{"formula": "InGaAlAs3", "case": "(11-20) film, about 8 Å thick (on the ordered crystal's own axes)", "xc": "HSE06@PBE", "theoretical minimum direct band gap [eV]": 2.007}
{"formula": "trigonal ordered Mg₀.₅Cd₀.₅S (112̄0) surface", "sg": "#156", "case": "slab thickness = 8.2 Å", "xc": "HSE06", "theoretical minimum direct band gap [eV]": 3.502}
{"formula": "tetragonal GaO₄Ta (110) surface", "sg": "#141", "case": "slab thickness = 6.8 Å", "xc": "HSE06@PBE", "theoretical minimum direct band gap [eV]": 4.858}
{"formula": "orthorhombic GeLi₂O₃ (100) surface", "sg": "#36", "case": "slab thickness = 14.5 Å", "xc": "PBEsol", "theoretical minimum direct band gap [eV]": 3.865, "experimental value": "bulk GeLi2O3 (Cmc21): optical gap 6.0 eV"}
{"formula": "orthorhombic AlGa₂Sb₃", "sg": "#20", "xc": "HSE06@PBE", "theoretical minimum direct band gap [eV]": 1.145}
{"formula": "tetragonal HfO₄Si (110) surface", "sg": "#141", "case": "slab thickness = 11.7 Å", "xc": "HSE06@PBE", "theoretical minimum direct band gap [eV]": 6.268}
{"formula": "monoclinic S₂Se₄Sn₃", "sg": "#12", "case": "two-dimensional crystal, 1-layer", "xc": "HSE06@PBE", "theoretical minimum direct band gap [eV]": 1.615}
{"formula": "wurtzite AlN (112̄0) surface", "case": "slab thickness = 9.4 Å", "xc": "HSE06@PBE", "theoretical minimum direct band gap [eV]": 4.301, "experimental value": "bulk AlN (2H, P63mc): band gap 6.2 eV (direct)"}